Calculated properties

| crystal | symmetry | case | theory | computed band gap [eV] | measured |
|---|---|---|---|---|---|
| Nb8Pt | - | (110) film, ca. 14 Å thick, outermost niobium exchanged for titanium | DFT-HSE06 | 0.00 | - |
| CaCo4As2 | - | (100) film, about 14 Å thick (on the ordered crystal's own axes), with Sb for the outermost As | DFT-r2SCAN | 0.00 | - |
| Pd2PtSn2 | Cmc21, no. 36 | - | DFT-HSE06 | 0.00 | - |
| (10-10)-oriented NiAs-type NbS surface | P63/mmc, no. 194 | 8.5 Å thick | DFT-PBEsol | 0.00 | - |
| (001)-oriented TiSe2 surface | Fd-3m, no. 227 | 10.0 Å thick | DFT-HSE06 | 0.63 | bulk TiSe2 (1T, normal state (1x1x1), P-3m1): band gap 0.08 eV (300 K, ARPES) |
| Ta3Cr | P4/mmm | (110) surface, 4.5 Å film | PBEsol+DMFT | 0.00 | - |
| (001)-oriented BaAg4As2 surface | P42/mnm, no. 136 | 4.3 Å thick | DFT-HSE06 | 1.48 | - |
| (110)-oriented Sr3Ca4Zn surface | P4/mmm, no. 123 | 8.2 Å thick | DFT-r2SCAN | 0.00 | - |
| (001)-oriented BaAuGa surface | P213, no. 198 | 10.4 Å thick | DFT-HSE06 | 0.00 | - |
| BiSb2GaSe6 | Cm, no. 8 | sheet, 3 layers thick | HSEsol+SOC | 0.72 | - |
| (100)-oriented Sc2ZnAl2 surface | P4/mbm, no. 127 | 13.1 Å thick | HSE12s | 0.00 | - |
| HfCrSi | Pnma | (001) surface, 11.7 Å film | vdW-DF2 | 0.00 | - |
| TaSn3SSe7 | Pm | - | BEEF-vdW | 0.00 | - |
| (001)-oriented Pt2Ni surface | I41/amd, no. 141 | 5.7 Å thick | r²SCAN+rVV10 | 0.00 | - |
| (100)-oriented K2NaTiOF5 surface | I4mm, no. 107 | 11.7 Å thick | DFT-r2SCAN | 4.31 | - |
| (10-11)-oriented UBi2O6 surface | P-3m1, no. 164 | 9.5 Å thick | DFT-HSE06 | 3.06 | - |